{"formula": "Co2Ag2Cu", "sg": "C2/m", "xc": "GGA-PBEsol", "lattice parameter a [Å]": 8.901, "b-axis length [Å]": 2.697, "cell parameter along the c axis [Å]": 6.501, "mass density [g/cm³]": 9.954, "average nearest-neighbor distance [Å]": 2.469, "cell angle beta (conventional cell) [°]": 121.9}
{"formula": "Po6Bi5AsSe3", "sg": "Cm", "xc": "r2SCAN+D3(BJ)", "mass density [g/cm³]": 8.674, "average nearest-neighbor distance [Å]": 2.983, "lattice parameter a [Å]": 7.491, "b-axis length [Å]": 12.97, "cell parameter along the c axis [Å]": 10.59, "cell angle beta (conventional cell) [°]": 103.7}
{"formula": "LaCO", "sg": "C2/m", "case": "(010) surface, 5.9 Å film", "xc": "GGA-PBEsol", "average nearest-neighbor distance [Å]": 1.941, "film thickness (nucleus to nucleus) [Å]": 4.038, "shortest nearest-neighbor distance [Å]": 1.263}
{"formula": "Sr2NiO3Cl", "case": "film with its surfaces parallel to the (100) planes, about 8 Å thick, with Mn for the outermost Ni", "xc": "optPBE-vdW", "theoretical E_gap [eV]": 0.19}
{"formula": "Ba4SnP", "sg": "P4/mmm", "xc": "GGA-PBEsol", "theoretical E_gap [eV]": 0.00}
{"formula": "LiMnIrO6(11-20)", "sg": "P312", "case": "10.0 Å film", "xc": "r²SCAN", "IP [eV]": 6.85}
{"formula": "SrNi4O8", "sg": "R-3m", "case": "Al substitutional on O (site 2 of 2), 1 in 16", "xc": "vdW-DF2", "remark": "doubtful: it includes the strain energy of another functional's geometry", "substitution energy E_sub [eV]": -3.67}
{"formula": "HgZn3S4", "sg": "Pm", "case": "neutral S self-interstitial, 32-atom cell, from the pure elements", "xc": "HSE", "formation energy E_f [eV]": 1.94}
{"formula": "SrCuInSe3(010)", "sg": "P21/m", "case": "10.1 Å film", "xc": "HISS+SOC", "theoretical minimum vertical band gap [eV]": 2.342}
{"formula": "Cd2Hg2STe3", "sg": "R3m", "case": "(11-20) surface, 4.5 Å film", "xc": "r²SCAN", "surface energy [J m-2]": 0.16}
{"formula": "W3Mo2S6Se4", "sg": "Cm", "xc": "rVV10", "average volume per atom [Å^3/atom]": 19.7}
{"formula": "In2Ga5PAs6", "sg": "R3m", "case": "neutral In vacancy (site 2 of 2), 42-atom cell", "xc": "r2SCANh", "remark": "doubtful", "cell spin magnetic moment [μB]": 1}
{"formula": "Pd13Al9", "sg": "P-3m1", "case": "In substitutional on Al (site 1 of 3), 1 in 18", "xc": "r²SCAN", "lattice parameter a [Å]": 8.384, "cell parameter along the c axis [Å]": 5.427, "average bond length at the dopant site (8 nearest neighbors) [Å]": 2.730, "atomic volume change ΔΩ/Ω0 [%]": 1.029}
{"formula": "erbium chromite (ErCrO3)", "sg": "Pnma", "xc": "GGA-PBEsol", "lattice parameter a [Å]": 5.487, "b-axis length [Å]": 7.453, "cell parameter along the c axis [Å]": 5.187, "mass density [g/cm³]": 8.369, "average nearest-neighbor distance [Å]": 2.009, "shortest nearest-neighbor distance [Å]": 1.943, "measured": "a = 5.503, b = 7.504, c = 5.214 Å (powder, X-ray diffraction, on the paper's own axes)"}
{"formula": "VIr3(10-10)", "sg": "P63/mmc", "case": "9.4 Å film", "xc": "r²SCAN", "WF [eV]": 5.18}
{"formula": "Bi2Te3-type indium(III) telluride", "sg": "R-3m", "case": "Zr substitutional on In, 1 in 14", "xc": "LDA", "average DOS within approximately ±0.4 eV of the Fermi level [states/eV per atom]": 0.378}